{"compound": "CoNiCuSn", "space_group": "P2_1/m", "system": "-1.5% [001] uniaxial strain", "method": "vdW-DF-cx", "calculated E_g [eV]": 0.0}
{"compound": "CoAuCu", "space_group": "P3m1", "method": "PBEsol", "mean atomic volume [Å³ per atom]": 13}
{"compound": "anti-Ruddlesden-Popper Ca4Sb2O", "space_group": "I4/mmm", "method": "r2SCAN", "mean atomic volume [Å³ per atom]": 26, "lab value": "volume = 25.53 Å³/atom (diffraction)"}
{"compound": "Sr2SnTiO6", "space_group": "P4/mmm", "method": "PBE", "E_f [eV per atom]": -2.6}
{"compound": "Ba4PbSn5O15", "space_group": "P4/mmm", "method": "LDA", "calculated direct gap E_g,dir [eV]": 1.678}
{"compound": "ZrSnSe4", "system": "sheet", "method": "PBE", "work function [eV]": 6.1}
{"compound": "ZrTiV2O8", "space_group": "Imm2", "method": "PW91", "magnetic moment per atom [μB/atom]": 0.2}
{"compound": "Ga2AlNP2", "space_group": "Imm2", "method": "GW (G0W0 from PBE)", "calculated direct gap E_g,dir [eV]": 1.067}